Computed values

Compound  Symmetry  System  Method  Result  lab value
Li2SnWO6  No. 83  -  GGA-PBEsol  C33 452.3 GPa; C44 62.79 GPa  -
Zn3STe2  No. 119  -  GGA-PBE  C33 69.09 GPa; C44 32.27 GPa; VRH Poisson's ratio 0.289; longitudinal wave speed cL in a polycrystal 4.031 km/s; transverse wave speed cT in a polycrystalline solid 2.196 km/s; Debye temperature from elastic constants 245.6 K  -
InAlO3  No. 155  -  GGA-PBE  C33 285.1 GPa; C44 75.57 GPa; VRH Poisson's ratio 0.304; longitudinal wave speed cL in a polycrystal 7.200 km/s; transverse wave speed cT in a polycrystalline solid 3.823 km/s; Debye temperature from elastic constants 573.4 K  -
Ti3Nb2N5  R-3m  -  GGA-PBEsol  C33 488.6 GPa; C44 221.2 GPa  -
tetragonal SiS2  No. 122  -  PBE+D3(BJ)  C33 55.81 GPa; C44 40.11 GPa  -
wurtzite AlP  -  -  WC  C33 172.5 GPa; C44 35.90 GPa; VRH Poisson's ratio 0.284; empirical Vickers hardness estimate 6.657 GPa; longitudinal wave speed cL in a polycrystal 7.888 km/s; transverse wave speed cT in a polycrystalline solid 4.333 km/s  AlP (zincblende, F-43m): Vickers hardness 9.4 GPa
ordered Si0.5Ge0.5  No. 187  -  GGA-PBEsol  C33 189.5 GPa; C44 43.81 GPa; VRH Poisson's ratio 0.218; empirical Vickers hardness estimate 8.491 GPa; longitudinal wave speed cL in a polycrystal 6.300 km/s; transverse wave speed cT in a polycrystalline solid 3.781 km/s  -
Al3SbAs2  No. 119  -  r2SCAN+rVV10  C33 104.5 GPa; C44 49.87 GPa; VRH Poisson's ratio 0.265; empirical Vickers hardness estimate 5.936 GPa; longitudinal wave speed cL in a polycrystal 5.593 km/s; transverse wave speed cT in a polycrystalline solid 3.161 km/s  -
Li2SnF6  No. 162  -  r2SCAN meta-GGA  C33 127.4 GPa; C44 51.61 GPa; VRH Poisson's ratio 0.237; longitudinal wave speed cL in a polycrystal 5.349 km/s; transverse wave speed cT in a polycrystalline solid 3.142 km/s; Debye temperature from elastic constants 471.5 K  -
Na2TaNbO6  P4/mmm  -  RPBE  C33 408.1 GPa; C44 76.61 GPa; VRH Poisson's ratio 0.256; longitudinal wave speed cL in a polycrystal 7.740 km/s; transverse wave speed cT in a polycrystalline solid 4.431 km/s; Debye temperature from elastic constants 626.9 K  -
GaAl2As3  No. 156  constrained to the GaAl2P3 lattice  GGA-PBE  C33 182.3 GPa; C44 35.44 GPa  -
InAlN2  P3m1  -  optB88-vdW  C33 323.7 GPa; C44 61.88 GPa; VRH Poisson's ratio 0.285; empirical Vickers hardness estimate 11.37 GPa; longitudinal wave speed cL in a polycrystal 6.881 km/s; transverse wave speed cT in a polycrystalline solid 3.775 km/s  -
Na3As-type Na3Sb  -  -  GGA-PBE  C33 46.39 GPa; C44 8.11 GPa; VRH Poisson's ratio 0.244; longitudinal wave speed cL in a polycrystal 3.666 km/s; transverse wave speed cT in a polycrystalline solid 2.132 km/s; Debye temperature from elastic constants 227.3 K  -
Al2AsSb  P-4m2  -  GGA-PBE  C33 88.01 GPa; C44 42.79 GPa; VRH Poisson's ratio 0.252; empirical Vickers hardness estimate 5.110 GPa; longitudinal wave speed cL in a polycrystal 5.118 km/s; transverse wave speed cT in a polycrystalline solid 2.945 km/s  -
WS2  No. 194  -  PBE+D3(BJ)  C33 67.63 GPa; C44 21.87 GPa; VRH Poisson's ratio 0.200  -
ε-InSe  P-6m2  -  PBE+D3(BJ)  C33 33.11 GPa; C44 10.31 GPa  -
InScO3  P3m1  -  GGA-PBEsol  C33 170.8 GPa; C44 73.69 GPa; VRH Poisson's ratio 0.377; longitudinal wave speed cL in a polycrystal 5.925 km/s; transverse wave speed cT in a polycrystalline solid 2.636 km/s; Debye temperature from elastic constants 389.9 K  -
TiNb3C2N2  No. 187  -  r2SCAN meta-GGA  C33 631.0 GPa; C44 62.18 GPa  -
Cd2ZnTe3  No. 119  -  vdW-DF2  C33 37.20 GPa; C44 9.73 GPa; VRH Poisson's ratio 0.365; longitudinal wave speed cL in a polycrystal 2.887 km/s; transverse wave speed cT in a polycrystalline solid 1.332 km/s; Debye temperature from elastic constants 133.8 K  -
chalcopyrite AgGaTe2  -  -  PBE+D3  C33 56.77 GPa; C44 21.49 GPa; VRH Poisson's ratio 0.346; longitudinal wave speed cL in a polycrystal 3.410 km/s; transverse wave speed cT in a polycrystalline solid 1.654 km/s; Debye temperature from elastic constants 176.4 K  longitudinal speed of sound 2.99 km/s, Debye temperature 212 K (chalcopyrite)
TaW2CN2  No. 187  -  GGA-PBEsol  C33 882.5 GPa; C44 228.9 GPa; direction-averaged ωp 4.753 eV; bare in-plane plasma frequency ωp,ab 4.759 eV; c-axis Drude plasma frequency 4.740 eV; direction-averaged ρλ 12.10 10⁻¹⁶ Ω m²  -
NbMo2  No. 164  -  GGA-PBEsol  C33 341.5 GPa; C44 124.7 GPa; VRH Poisson's ratio 0.316; longitudinal wave speed cL in a polycrystal 6.265 km/s; transverse wave speed cT in a polycrystalline solid 3.252 km/s; Debye temperature from elastic constants 430.5 K  -
Ge2CO2  I-4m2  -  PBE+D3  C33 39.77 GPa; C44 27.15 GPa; VRH Poisson's ratio 0.190  -
Ba2ZrPbO6  P4/mmm  -  GGA-PBEsol  C33 271.5 GPa; C44 71.13 GPa; VRH Poisson's ratio 0.257; longitudinal wave speed cL in a polycrystal 5.831 km/s; transverse wave speed cT in a polycrystalline solid 3.333 km/s; Debye temperature from elastic constants 446.3 K  -
GaN  -  -  GGA-PBE  C33 353.6 GPa; C44 89.24 GPa; VRH Poisson's ratio 0.246; empirical Vickers hardness estimate 15.77 GPa; longitudinal wave speed cL in a polycrystal 7.240 km/s; transverse wave speed cT in a polycrystalline solid 4.204 km/s  C33 398 GPa (wurtzite, single crystal, bulk), C44 105 GPa (wurtzite), Poisson's ratio 0.255 (isotropic average of measured elastic constants), Vickers hardness 12 GPa (wurtzite, single crystal, 2 N load, average, as-grown, Vickers indentation), longitudinal speed of sound 7.799 km/s (single crystal, average of measured single-crystal elastic constants), transverse speed of sound 4.444 km/s (single crystal, average of measured single-crystal elastic constants)
Ruddlesden–Popper Ba3Sn2O7  -  -  r2SCAN meta-GGA  C33 220.9 GPa; C44 56.05 GPa; VRH Poisson's ratio 0.269; longitudinal wave speed cL in a polycrystal 5.638 km/s; transverse wave speed cT in a polycrystalline solid 3.171 km/s; Debye temperature from elastic constants 421.6 K  -
rutile HfO2  -  -  DFT-LDA  C33 508.4 GPa; C44 108.3 GPa  -
ordered KCd0.5Zn0.5P  No. 187  -  GGA-PBEsol  C33 39.72 GPa; C44 15.79 GPa; VRH Poisson's ratio 0.229; longitudinal wave speed cL in a polycrystal 4.453 km/s; transverse wave speed cT in a polycrystalline solid 2.639 km/s; Debye temperature from elastic constants 295.3 K  -
ordered ZnS0.5Se0.25Te0.25  No. 156  -  GGA-PBE  C33 113.0 GPa; C44 23.30 GPa; VRH Poisson's ratio 0.291; longitudinal wave speed cL in a polycrystal 4.439 km/s; transverse wave speed cT in a polycrystalline solid 2.411 km/s; Debye temperature from elastic constants 280.5 K  -
wurtzite AlAs  -  -  GGA-PBEsol  C33 147.1 GPa; C44 31.06 GPa; VRH Poisson's ratio 0.276; empirical Vickers hardness estimate 5.757 GPa; longitudinal wave speed cL in a polycrystal 5.763 km/s; transverse wave speed cT in a polycrystalline solid 3.208 km/s  AlAs (F-43m): Poisson's ratio 0.27, Knoop hardness 5 GPa, longitudinal speed of sound 5.7 km/s (approximate, derived from GaAs/AlAs superlattice line frequencies with elastic model, along growth axis, Raman folded acoustic phonons)
YScGe  No. 139  -  GGA-PBE  C33 173.9 GPa; C44 43.63 GPa  -
RbAsF6  No. 148  -  GGA-PBE  C33 24.78 GPa; C44 4.40 GPa; VRH Poisson's ratio 0.252; longitudinal wave speed cL in a polycrystal 2.245 km/s; transverse wave speed cT in a polycrystalline solid 1.292 km/s; Debye temperature from elastic constants 166.5 K  -